DFT results

When SnGeSe4 (space group P2/m) (-1.5% (100) biaxial strain) is calculated with PBE+D3(BJ), the theoretical electronic band gap is 0.0 eV.
When Ga4TeSe3 (space group P3m1) is calculated with PET-OMat-S+D3(BJ) (machine-learned potential), the min. optical phonon freq. at Γ (imag. as negative) is 12.46 cm^-1.
When SnSi4C5 (space group R3m) (-1.5% (0001) biaxial strain) is calculated with PBEsol, the effective mass of electrons is 0.37 m0.
We ran PET-OMAD-S (machine-learned potential) on Cs2AgTaS4 (space group Fddd) (-1.5% uniaxial deformation along [100]) and found that its average volume per atom is 31 Å³/atom. As measured, unstrained Cs2AgTaS4 (Fddd) has a volume of 32.40 Å³/atom (diffraction).